DFT results

Calculations on monoclinic C13H10N4O5 [C2, no. 5] (at 1.5 GPa) with r2SCAN+D3(BJ) yield an a-axis lattice constant of 19.87 Å, a b-axis length of 4.661 Å, a lattice parameter c of 6.515 Å, a density ρ of 1.772 g cm⁻³, an average nearest-neighbor distance of 1.147 Å and a shortest O–neighbor distance in the first coordination shell of 1.223 Å. Experimentally, C13H10N4O5 (C2) has a = 20.95, b = 4.712, c = 6.715 Å (single crystal, single-crystal X-ray diffraction, on the paper's own axes).
Calculations on tetragonal BiZnPd5 [P4/mmm, no. 123] with r²SCAN yield an a-axis lattice constant of 3.947 Å, a lattice parameter c of 7.696 Å, a density ρ of 11.17 g cm⁻³, an average nearest-neighbor distance of 2.742 Å, a shortest Zn–neighbor distance in the first coordination shell of 2.736 Å and a longest center-to-vertex distance in the Zn coordination polyhedron of 2.791 Å.
Calculations on tetragonal MnNb8 [I4/mmm, no. 139] with r²SCAN yield an a-axis lattice constant of 9.765 Å, a lattice parameter c of 3.239 Å, a density ρ of 8.583 g cm⁻³ and an average nearest-neighbor distance of 2.757 Å.
With r²SCAN, we obtain for orthorhombic Hg3Mg2S2Te3 [Imm2, no. 44] (at 6 GPa) an a-axis lattice constant of 3.988 Å, a b-axis length of 5.604 Å, a lattice parameter c of 20.36 Å, a density ρ of 8.008 g cm⁻³, an average nearest-neighbor distance of 2.726 Å and an average of the 6 shortest interatomic distances from the Mg site of 2.829 Å.
Calculations on Xe [P63/mmc] with HSE06+D3 yield an a-axis lattice constant of 4.675 Å, a lattice parameter c of 7.642 Å, a density ρ of 3.015 g cm⁻³, an average nearest-neighbor distance of 4.675 Å, a shortest Xe–neighbor distance in the first coordination shell of 4.675 Å and a longest center-to-vertex distance in the Xe coordination polyhedron of 4.678 Å. Experiment gives Xe (P63/mmc) a = 4.34 Å (film, 26 K). Experiment gives Xe (solid, Fm-3m) a density of 3.78 g/cm³ (solid, cryogenic).
With GGA-PBEsol, we obtain for tetragonal Pt7Mn [I4/mmm, no. 139] (ε_[110] = +0.5%, uniaxial) an a-axis lattice constant of 3.898 Å, a lattice parameter c of 15.56 Å, a density ρ of 19.95 g cm⁻³, an average nearest-neighbor distance of 2.723 Å, a shortest Mn–neighbor distance in the first coordination shell of 2.714 Å and a longest center-to-vertex distance in the Mn coordination polyhedron of 2.765 Å.
Calculations on hexagonal In2Ca [P6_3/mmc, no. 194] (ε_biax = +4.5% in the (11-20) plane) with r²SCAN yield an a-axis lattice constant of 5.042 Å, a lattice parameter c of 8.163 Å, a density ρ of 5.165 g cm⁻³, an average nearest-neighbor distance of 3.061 Å, a shortest Ca–neighbor distance in the first coordination shell of 3.283 Å and a longest center-to-vertex distance in the Ca coordination polyhedron of 4.085 Å. Experimentally, unstrained In2Ca (In2Ca type, P63/mmc) has a = 4.9, c = 7.75 Å.
Calculations on orthorhombic CoMoGe [Pnma, no. 62] (at 6 GPa) with r²SCAN yield an a-axis lattice constant of 6.053 Å, a b-axis length of 3.679 Å, a lattice parameter c of 6.942 Å, a density ρ of 9.775 g cm⁻³, an average nearest-neighbor distance of 2.375 Å and a shortest distance between molybdenum and a neighbouring atom of 2.548 Å.
With r²SCAN, we obtain for orthorhombic Au5Mn [Pmmn, no. 59] (nonmagnetic calculation) an a-axis lattice constant of 3.625 Å, a b-axis length of 8.712 Å, a lattice parameter c of 6.317 Å, a density ρ of 17.31 g cm⁻³ and an average nearest-neighbor distance of 2.747 Å.
With HSE06+D3, we obtain for triclinic C10H10Cl2CdN6O2 [P-1, no. 2] (ε_biax = +1.2% in the (001) plane) an a-axis lattice constant of 3.793 Å, a b-axis length of 6.562 Å, a lattice parameter c of 14.13 Å, a density ρ of 2.079 g cm⁻³, an average nearest-neighbor distance of 1.278 Å and a shortest H–neighbor distance in the first coordination shell of 1.008 Å.
Calculations on hexagonal AuCaAs [P-6m2, no. 187] (ε_[1-100] = -2.4%, uniaxial) with r²SCAN yield an a-axis lattice constant of 4.299 Å, a lattice parameter c of 4.163 Å, a density ρ of 7.633 g cm⁻³, an average nearest-neighbor distance of 2.735 Å, a shortest Au–neighbor distance in the first coordination shell of 2.505 Å and a longest center-to-vertex distance in the Au coordination polyhedron of 2.508 Å.
Calculations on orthorhombic In3AlRh2Cu2Fe4Hf4 [Fmm2, no. 42] (ε_biax = +0.5% in the (001) plane) with GGA-PBEsol yield an a-axis lattice constant of 8.797 Å, a b-axis length of 8.824 Å, a lattice parameter c of 12.49 Å, a density ρ of 11.24 g cm⁻³, an average nearest-neighbor distance of 2.637 Å and a shortest Al–neighbor distance in the first coordination shell of 2.570 Å.
Calculations on triclinic Cu6Pt5Ni3Co2 [P1, no. 1] (P1 site ordering, fraction of unlike pairs = 59%) with r²SCAN yield an a-axis lattice constant of 4.547 Å, a b-axis length of 5.347 Å, a lattice parameter c of 9.178 Å, a density ρ of 13.52 g cm⁻³ and an average nearest-neighbor distance of 2.536 Å.
With rVV10, we obtain for monoclinic C10H4Br2N4S4 [P2_1/c, no. 14] an a-axis lattice constant of 11.37 Å, a b-axis length of 6.050 Å, a lattice parameter c of 10.96 Å, a density ρ of 2.167 g cm⁻³, an average nearest-neighbor distance of 1.360 Å and an angle between the a and c axes of the conventional cell of 107.9 deg. In experiments on C10H4Br2N4S4 (P21/c), a = 11.234, b = 6.05, c = 11.38 Å (single crystal, 296 K, single-crystal X-ray diffraction, on the paper's own axes).
Calculations on orthorhombic Ni4PtRuSi6 [Pmm2, no. 25] with r²SCAN yield an a-axis lattice constant of 3.036 Å, a b-axis length of 3.331 Å, a lattice parameter c of 14.48 Å, a density ρ of 7.930 g cm⁻³ and an average nearest-neighbor distance of 2.337 Å.
Calculations on Hf6CN5 [C2/m] (-0.8% uniaxial strain along [010]) with GGA-PBEsol yield an a-axis lattice constant of 13.93 Å, a b-axis length of 3.164 Å, a lattice parameter c of 6.397 Å, a density ρ of 13.96 g cm⁻³, an average nearest-neighbor distance of 2.236 Å and a shortest Hf–neighbor distance in the first coordination shell of 2.227 Å.